Simulation summary

La2Co2I (P6_3/mmc)
functional: PBE
mean atomic volume: 25.6 Å^3/atom

NbS4 (P-1), spin polarisation off
functional: HSEsol
mean atomic volume: 25.0 Å^3/atom

SrFe2AsP (I4mm)
functional: r²SCAN
mean atomic volume: 18.9 Å^3/atom

ScNb3S6 (P6322)
functional: r²SCAN
mean atomic volume: 18.9 Å^3/atom

Ti5S8 (C2/m)
functional: PBE
mean atomic volume: 18.2 Å^3/atom

RbZnSb (P6_3/mmc)
functional: r2SCAN+rVV10
mean atomic volume: 32.9 Å^3/atom

CaNi5As3 (Cmcm)
functional: r²SCAN
mean atomic volume: 14.5 Å^3/atom

SbNS2F6 (C2/m)
functional: r2SCAN+D4
mean atomic volume: 17.5 Å^3/atom

Tl2MgSnTe4 (I-42m)
functional: HSE06
mean atomic volume: 33.6 Å^3/atom

Li3Mo6S8 (R3)
functional: r²SCAN
mean atomic volume: 17.3 Å^3/atom

AgIrF7 (C2/m)
functional: r²SCAN
mean atomic volume: 17.6 Å^3/atom
measured: AgIrF7 (Pnma): volume = 15.35 Å³/atom (diffraction)

LaNiPt4 (Cmmm)
functional: r²SCAN
mean atomic volume: 17.8 Å^3/atom